Computed values

With optB88-vdW, we obtain for CuCo2Ni [P4/mmm] a DOS near EF (about ±0.2 eV) of 1.363 states/eV per atom, an average vF of 2.376 10⁵ m/s, a spin polarization around the Fermi energy of -76.13 % and a largest atomic spin magnetic moment of 1.669 μB.
As measured, LaMnSi2 (Cmcm) has an ordered moment of 2.07 μB (for Mn, give or take 0.19, at 2 K, by neutron diffraction, on a powder). With GGA-PBEsol, we obtain for LaMnSi2 [Cmcm] (under biaxial strain of -3% in the (100) plane) a DOS near EF (about ±0.2 eV) of 0.477 states/eV per atom, a spin polarization around the Fermi energy of -25.31 %, a largest atomic spin magnetic moment of 1.751 μB and a mean in-plane normal stress in the tension-positive convention of -6.463 GPa.
With rVV10, we obtain for ReTiS2Se2 [P3m1] (at 1.5 GPa) a DOS near EF (about ±0.2 eV) of 0.774 states/eV per atom.
With r²SCAN, we obtain for AgAl [R-3m] a DOS near EF (about ±0.2 eV) of 0.294 states/eV per atom and an average vF of 10.49 10⁵ m/s.